Q: What does GGA-PBEsol give for Sr₂Mn₄Si₃Ge [#38] (at 4 GPa)?
A: The largest Si–ligand distance in the first coordination shell is 2.338 Å and the volume strain εV is -4.356 %.

Q: What does GGA-PBEsol give for InBi2 [P6/mmm] (-0.8% uniaxial strain along [1-100])?
A: The mean density of states in a window of roughly ±0.2 eV centred on EF is 0.510 states/eV per atom, the E(ε) − E(0) is 0.042 meV atom⁻¹ and the uniaxial stress (tension positive) is -0.045 GPa.

Task: estimate the GGA-PBEsol result for RbCuMnTe₂ [#119] (uniaxial strain ∥ [001]: -2.4%).
Answer: cell volume per atom 27 Å³ per atom

Q: What does TPSS give for KAu2P [I-42d] (-1.5% biaxial strain in the (001) plane)?
A: The hole effective mass (harmonic mean over directions) is 0.183 m_e.

Task: estimate the r²SCAN result for LuAgOSe [#129].
Answer: calculated energy gap 1.4 eV

Task: estimate the GGA-PBEsol result for Mg3CoO6 [R-3].
Answer: cell volume per atom 10 Å³ per atom

Q: What does HSE give for MoZn [#139] (-1% equibiaxial strain in (100))?
A: The calculated energy gap is 0.0 eV.

Q: What does SevenNet-l3i5 (machine-learned potential) give for Sn2Ge2Si3 [R3m] (+1.6% biaxial strain in the (0001) plane, other dimensions held)?
A: The E(ε) − E(0) is 5.658 meV atom⁻¹ and the mean in-plane normal stress in the tension-positive convention is 2.156 GPa.

Task: estimate the r²SCAN result for TiPt2Al4 [R-3m] (+1.5% biaxial strain in the (11-20) plane, other dimensions held).
Answer: nearest-neighbor distance averaged over all atoms 2.572 Å, distance from titanium to the closest atom in its first coordination shell 2.744 Å and largest Ti–ligand distance in the first coordination shell 3.039 Å

Q: What does GGA-PBEsol give for HgPb₂ZnSeTe₃ [#25]?
A: The lowest Γ-point phonon frequency excluding acoustic modes (imaginary reported as negative) is 14.79 cm^-1.

Q: What does PET-MAD-S 1.6 (machine-learned potential) give for RbLiTiF₆ [#149]?
A: The polycrystalline shear modulus in the Voigt-Reuss-Hill approximation is 13.67 GPa, the E_Hill is 35.55 GPa, the elastic stiffness c11 is 52.31 GPa, the elastic stiffness c12 is 21.13 GPa, the elastic stiffness c13 is 19.03 GPa and the elastic stiffness c33 is 45.19 GPa.

Task: estimate the r2SCAN+rVV10 result for MnGeS₄ [#12].
Answer: bulk modulus K 41 GPa

Q: What does r²SCAN give for Co₅Ir [#123] (-0.5% equibiaxial strain in (001))?
A: The net magnetic moment μ is 1.7 μB/atom.

Task: estimate the PET-OMat-S (machine-learned potential) result for PdIn₅ [#123] (uniaxial strain ∥ [110]: -1.5%).
Answer: cell volume per atom 27 Å³ per atom

Q: What does r²SCAN give for Pb₅ZnS₃Te₃ [#156]?
A: The ΔEf is -0.5 eV atom⁻¹.

Task: estimate the HSE result for Cr₃GaN [#63] (using the Ti₃GaN cell parameters).
Answer: mean density of states in a window of roughly ±0.2 eV centred on EF 0.258 states/eV per atom, spin polarization ratio near the Fermi energy 21.58 % and largest atomic spin magnetic moment 3.248 μ_B

Q: What does GGA-PBEsol give for LuZn₄ [#139] (remark: without LO-TO splitting)?
A: The ω_max(Γ) is 269 cm^-1.

Q: What does PET-OMAD-S (machine-learned potential) give for LaPd₂Al₂ [#129] ((001) in-plane biaxial strain of +1.5%, no out-of-plane cell relaxation)?
A: The lowest Γ-point phonon frequency excluding acoustic modes (imaginary reported as negative) is 51.58 cm^-1.

Task: estimate the SCAN result for MgAg2C2O6 [P-3] (remark: doubtful).
Answer: hole effective mass (harmonic mean over directions) 2.171 m_e

Q: What does GW (G0W0@r2SCAN) give for Ba₂SrZr₂TiO₉ [#164] (using the Ba₂SrZr₂PbO₉ cell parameters)?
A: The calculated energy gap is 4.0 eV.

Task: estimate the GGA-PBEsol result for CaLaIrNi [#38].
Answer: lattice parameter a 4.090 Å, lattice constant b 4.063 Å, length of lattice vector c 10.62 Å, ρ 8.089 g/cm^3 and nearest-neighbor distance averaged over all atoms 2.720 Å

Q: What does PET-MAD-S 1.6 (machine-learned potential) give for KBiSn2O6 [R3]?
A: The elastic stiffness c44 is 72.72 GPa, the Poisson's ratio νH in the Hill approximation is 0.267, the polycrystalline longitudinal sound velocity is 5.589 km/s, the vt (polycrystal) is 3.151 km/s and the Debye temperature derived from elastic moduli is 438.0 K.

Q: What does r2SCAN+SOC give for VTaS₄ [#13]?
A: The mean density of states in a window of roughly ±0.4 eV centred on EF is 0.621 states/eV per atom.

Task: estimate the HSE06+BSE result for AgBC₄N₄ [#215] (uniaxially strained by +1.6% along [001], zero transverse strain).
Answer: exciton binding energy (lowest direct state) 1.960 eV, EX (lowest bright state) 4.337 eV and refractive index at 589 nm including excitonic effects 1.697

Task: estimate the GGA-PBEsol result for Ga₄PBi₃ [#160].
Answer: mean density of states in a window of roughly ±0.2 eV centred on EF 0.115 states/eV per atom

Task: estimate the GGA-PBEsol result for LiBGeS₄ [#5] (remark: doubtful).
Answer: conduction-band effective mass 1.26 m_e

Q: What does MACE-MPA-0 (machine-learned potential) give for InGa3As3Bi [R3m]?
A: The lowest Γ-point phonon frequency excluding acoustic modes (imaginary reported as negative) is 23.70 cm^-1.

Task: estimate the GGA-PBEsol result for In₇N₂P₂Sb₃ [#160].
Answer: ΔEf 0.1 eV atom⁻¹

Task: estimate the r²SCAN result for W [Pm-3n] (+1% uniaxial strain along [111]).
Answer: cell volume per atom 16 Å³ per atom
In the lab, unstrained W (Pm-3n) shows a volume of 16.42 Å³/atom (diffraction).

Q: What does r²SCAN give for InSn3 [I-42d]?
A: The ΔEf is 0.1 eV atom⁻¹.

Q: What does r²SCAN give for Sr₂MgTe₃ [#164] (ordered P-3m1 structure with 17% unlike-atom pairs)?
A: The ΔEf is -1.6 eV atom⁻¹.

Q: What does HSE give for Na₂BaSrB₂O₆ [#8] (-2% equibiaxial strain in (100))?
A: The cell volume per atom is 13 Å³ per atom.